Computed values

Compound; Space group; Case; Theory; Remark; Result; experiment
MnAu2F8; P21/c; -; r²SCAN; -; largest spin moment on one atom 4.520 μB; -
TiIrCoRuSi₈; Pmm2; -; PBEsol; -; volume 14.3 Å³ per atom; -
NaNbO3; Amm2; -; AM05; -; volume 12.4 Å³ per atom; NaNbO3 (Pbcm): volume = 11.92 Å³/atom (diffraction)
Nb₃HfSi₄; Pm; under uniaxial strain of +1.2% in the [100] direction; PBEsol; -; density of states within about 0.2 eV of the Fermi level 0.526 states/eV per atom; -
TiSSe; P3m1; -; PBE+D3(BJ); -; formation energy -1.26 eV per atom; -
PdPtFeCr; Pmm2; using the CrFePtNi cell parameters; PBEsol; -; "mean distance to the nearest neighbour 2.547 Å; mean distance from the Pd site to its 12 nearest neighbours 2.578 Å"; -
Co₄InLiSe₈; F-43m; -; PBEsol; -; volume 19.0 Å³ per atom; -
Cd3ZnSe4; Pm; -; Stillinger-Weber (force field); -; volume 26.4 Å³ per atom; -
ordered Hf₀.₅Zr₀.₅NbN₂; P2/m; -; PBEsol; -; "lattice constant a 5.438 Å; lattice constant b 3.151 Å; lattice constant c 5.454 Å; density 9.646 g/cm³; mean distance to the nearest neighbour 2.216 Å; β of the conventional cell 109.6 °"; -
PbGeTi₂O₆; I4mm; -; PBE+rVV10L; doubtful; mean electron effective mass 1.26 electron masses; -
CoRu₂Mn; P3m1; -; PBEsol; -; volume 11.9 Å³ per atom; -
Ag₂NaPS₄; I-42m; uniaxial ε_[001] = -3.6%, ε_⊥ = 0; HSE06@PBE; -; theoretical smallest direct gap 3.324 eV; -
TiSiC₂; R3m; -; PET-OMAD-S (machine-learned potential); -; formation energy 0.25 eV per atom; -
InGaO₃; Cm; -; PBE; -; mean distance from the In site to its first shell of neighbours 2.151 Å; -
indium gallium zinc oxide (InGaZnO₄); R3m; biaxial ε_∥ = +2%, (0001) plane; PBE; -; mean electron effective mass 0.17 electron masses; unstrained InGaZnO4 (amorphous): electron mass = 0.34 m_e
Al₂CrN₃; Pmmn; -; PBEsol; "not the ground state; doubtful"; "density of states within about 0.4 eV of the Fermi level 0.344 states/eV per atom; spin polarisation near the Fermi level 52.43 %"; -
Al₂YLaO₆; P4/mmm; -; PBEsol; -; formation energy -3.34 eV per atom; -
dicesium oxide (Cs₂O); R-3m; biaxial ε_∥ = -3%, (0001) plane; HSE06@PBE; -; theoretical band gap 1.92 eV; unstrained Cs2O (R-3m): band gap = 2.0 eV
GeSi₂N₄; Cc; biaxial ε_∥ = +2%, (001) plane; PET-OMAD-S (machine-learned potential); -; volume 10.4 Å³ per atom; -
TiTa2NbN4; P2/m; at 6 GPa; PBE; -; density of states within about 0.2 eV of the Fermi level 0.431 states/eV per atom; -
Cu6SnSi; Pmm2; -; AM05; -; density of states within about 0.2 eV of the Fermi level 0.237 states/eV per atom; -
indium(II) sulfide (InS); R3m; -; PBE+D3(BJ); -; volume 26.2 Å³ per atom; InS (Pnnm): volume = 23.29 Å³/atom (diffraction)
Ba3ZrTi2O9; Pmm2; +3.6% biaxial strain in the (001) plane; r²SCAN; -; "energy relative to the unstrained cell 32.17 meV/atom; mean in-plane stress, positive in tension 10.14 GPa"; -
Ru₂Ba₂N₃F₃; Fmm2; -; r²SCAN; doubtful: it includes the strain energy of another functional's geometry; formation energy -1.54 eV per atom; -